Simulation summary

NiMn₃Y₂ [R-3m, No. 166] (nonmagnetic calculation) was studied in r2SCAN, where its ΔH_f equals 0.29 eV atom⁻¹.
Zr₃I₄Br₂ [P31m, No. 157] was studied in r2SCAN, where its ΔH_f equals -1.11 eV atom⁻¹.
Within r2SCAN, BaMn2PN [I4mm] is found to have a ΔH_f of -0.80 eV atom⁻¹.
Within r2SCAN, Pd₈CoSe₈ [P-4, No. 81] (remark: the magnetic order is undecided) is found to have a max. atomic moment of 2.18 μ_B, a net magnetization of 0.00 T, an abs(P(E_F)) of 0.00 % and an energy by which FM order is favored over the best competing order of -1.3 meV per magnetic atom.
Within r2SCAN+rVV10, SnCd₃P₂S₂ [P-4m2, No. 115] is found to have an average volume per atom of 25.1 Å3/atom.
Within r2SCAN, a (10-1)-oriented surface of PdMn [P2₁/c, No. 14] is found to have an E_vac − E_F of 4.45 eV.
delta-Al₃Ni₂ was studied in r2SCAN, where its volumetric mass density equals 4.89 g/cm3, its E_compound − E_competing phases equals -29 meV/atom, its cohesive energy equals 4.66 eV atom⁻¹ and its density of states at the Fermi level equals 0.24 per eV per atom. As measured, it has a density of 4.9 g/cm³.
Within r2SCAN+rVV10, Mg2Cr2S5 [C2/m] is found to have an average volume per atom of 18.1 Å3/atom.
MoZn₄N₄ [P-42₁m, No. 113] was studied in r2SCAN, where its ΔH_f equals -0.27 eV atom⁻¹.
Ga₄LiGeSb₃ [P-43m, No. 215] was studied in r2SCAN+D4, where its volumetric mass density equals 5.41 g/cm3 and its E_compound − E_competing phases equals 0 meV/atom.
rock-salt CaS [Fm-3m, No. 225] was studied in the RPA on formation and cohesion (on r2SCAN's orbitals), where its random-phase-approximation (RPA) formation energy equals -2.45 eV atom⁻¹ and its atomisation energy per atom within the random phase approximation (RPA) equals 4.60 eV atom⁻¹. Measurements on CaS (Fm-3m) find a formation enthalpy of -480 kJ/mol, or -2.5 eV/atom (298 K) and a cohesive energy of 925 kJ/mol (heats of formation).
Within r2SCAN, Ti₃Fe₂N₃ [I4/mmm, No. 139] (remark: the magnetic order is undecided) is found to have a magnetic moment per atom of 0.00 μ_B/atom.
Within r2SCAN, Ir₂CoMn [Pmma, No. 51] is found to have a max. atomic moment of 3.40 μ_B, a net magnetization of 0.00 T, an abs(P(E_F)) of 0.00 % and an energy by which FM order is favored over the best competing order of -182 meV per magnetic atom.
BiMg₃As₂P [C2/m, No. 12] was studied in r2SCAN+rVV10, where its magnetic moment per atom equals 0.00 μ_B/atom.
Within r2SCAN, ordered Ge₀.₇₅Si₀.₂₅ [P-4m2, No. 115] is found to have an average volume per atom of 22.0 Å3/atom.
YScV2Ge2 [P4/nmm] was studied in r2SCAN, where its max. atomic moment equals 1.95 μ_B, its net magnetization equals 0.00 T, its abs(P(E_F)) equals 0.00 % and its energy by which FM order is favored over the best competing order equals -234.4 meV per magnetic atom.